First-principles data

Task: estimate the PET-OMAD-S (machine-learned potential) result for Ge9Si (I-4m2) (-1.6% strain applied along the [110] axis).
Answer: volume 22 Å³ per atom

Task: estimate the GGA-PBEsol result for magnesium telluride (F-43m).
Answer: volume 33 Å³ per atom
Measurements on MgTe (P63mc) find a volume of 33.00 Å³/atom (diffraction).

Task: estimate the optB86b-vdW result for NaSTeY (R3m).
Answer: volume 27 Å³ per atom

Q: What does AM05 give for SiSn (Imm2)?
A: The volume is 29 Å³ per atom.

Task: estimate the HSE06+D3(BJ) result for S2Se2Te2Zr3 (C2/m).
Answer: volume 25 Å³ per atom

Q: What does PET-MAD-S 1.6 (machine-learned potential) give for Cd2RaSb2 (P-3m1)?
A: The volume is 34 Å³ per atom.

Task: estimate the GGA-PBEsol result for Br6GeSbTl (P312).
Answer: volume 35 Å³ per atom

Q: What does GGA-PBEsol give for RbAgBr2 (R-3m)?
A: The volume is 30 Å³ per atom.

Task: estimate the LDA result for AgAlZr2 (P4/mmm).
Answer: volume 18 Å³ per atom

Task: estimate the MEAM (force field) result for rock-salt TiN (Fm-3m) (+1% biaxial strain in the (001) plane).
Answer: volume 10 Å³ per atom
Experimentally, unstrained TiN (Fm-3m) has a volume of 9.51 Å³/atom (diffraction).

Task: estimate the PET-OMAD-S (machine-learned potential) result for FRb3Te (Pm-3m) (biaxial ε∥ = +3%, (001) plane).
Answer: volume 34 Å³ per atom

Q: What does GGA-PBEsol give for BaLa (Cmmm)?
A: The volume is 43 Å³ per atom.

Q: What does HSE give for AuAgSn4 (P2/m)?
A: The volume is 25 Å³ per atom.

Q: What does HSE give for Lu3P2Se (Immm)?
A: The volume is 22 Å³ per atom.

Q: What does r²SCAN+rVV10 give for lithium iodide (P-3m1)?
A: The volume is 32 Å³ per atom.
Experiment gives LiI (Fm-3m) a volume of 27.00 Å³/atom (diffraction).

Q: What does SevenNet-l3i5 (machine-learned potential) give for La2O12Ta2Y3 (C2/m)?
A: The volume is 15 Å³ per atom.

Task: estimate the HSE result for GeO4V (I-4).
Answer: volume 18 Å³ per atom

Task: estimate the LDA result for CuGaNiPd (I-4m2).
Answer: volume 12 Å³ per atom

Q: What does HSE give for epsilon-Cu3Sn (Pmmn)?
A: The volume is 14 Å³ per atom.
When it is measured, the volume is 14.05 Å³/atom (diffraction).

Task: estimate the SCAN result for SiV (P213).
Answer: volume 13 Å³ per atom

Task: estimate the PET-OMat-S (machine-learned potential) result for Ca6Se8Zr (Fm-3m) (biaxial ε∥ = +2.4%, (111) plane).
Answer: volume 29 Å³ per atom

Q: What does r²SCAN give for Br4KTl3 (Pm-3m)?
A: The volume is 37 Å³ per atom.

Task: estimate the rVV10 result for tin sesquioxide (C2/m).
Answer: volume 16 Å³ per atom

Q: What does r²SCAN+D3(BJ)-ATM give for Ba2NbO6Ti (Fm-3m) (at 4 GPa)?
A: The volume is 13 Å³ per atom.